DFT results

CuSnS3 [P21/m, No. 11]
functional: rev-vdW-DF2
atomic volume: 22.4 Å^3/atom

Al5BNP3As2 [Pm, No. 6], -1% biaxial strain in the (100) plane
functional: PET-MAD-S 1.6 (machine-learned potential)
atomic volume: 17.5 Å^3/atom

ordered Cd0.25Zn0.75Se [I-42m, No. 121]
functional: HSE06 hybrid DFT
atomic volume: 24.5 Å^3/atom

NbNiSi3 [Cmmm, No. 65], -1.6% uniaxial strain along [001]
functional: DFT (PBEsol)
atomic volume: 14.0 Å^3/atom

PdNi2In [P4/mmm], -1% biaxial strain in the (001) plane
functional: DFT (PBEsol)
atomic volume: 13.5 Å^3/atom

WC-type molybdenum monocarbide
functional: PET-OMat-S (machine-learned potential)
atomic volume: 10.4 Å^3/atom

Bi6Se4S2Te3 [P-1, No. 2]
functional: HSE06+D3
atomic volume: 30.4 Å^3/atom

Ge3SSe5 [P31m]
functional: vdW-DF2
atomic volume: 25.6 Å^3/atom

Ti3Te4 [R-3, No. 148], -1% biaxial strain in the (0001) plane
functional: r2SCAN meta-GGA
atomic volume: 28.5 Å^3/atom

MgIn2S3 [P-3m1, No. 164]
functional: TM
atomic volume: 20.5 Å^3/atom

YTiGe [I4/mmm, No. 139]
functional: DFT (PBEsol)
atomic volume: 20.3 Å^3/atom
experiment: volume = 20.85 Å³/atom (diffraction)

In3GaTe3Se [Cm, No. 8], +0.75% uniaxial strain along [010]
functional: DFT (PBEsol)
atomic volume: 27.0 Å^3/atom